Simulation summary

In experiments on ZnO (P63mc), the highest zone-centre phonon is 552 cm⁻¹ (the silent B1 mode, at 10 K, by inelastic neutron scattering, on a single crystal). At the PET-MAD-S 1.6 (machine-learned potential) level, zinc monoxide (remark: without LO-TO splitting) shows a highest zone-center phonon frequency of 544 cm-1.
At the SevenNet-0 (machine-learned potential) level, Pb2HgF6 in I4/mmm, #139 (remark: without LO-TO splitting) shows a highest zone-center phonon frequency of 384 cm-1.
According to GGA-PBE, NbWSe4 in Cmmm, #65 (remark: without LO-TO splitting) has a highest zone-center phonon frequency of 265 cm-1.
At the rigid-ion Morse (force field) level, GeSiO4 in Cmmm, #65 (+1.2% [001] uniaxial strain) (remark: without LO-TO splitting) shows a highest zone-center phonon frequency of 999 cm-1.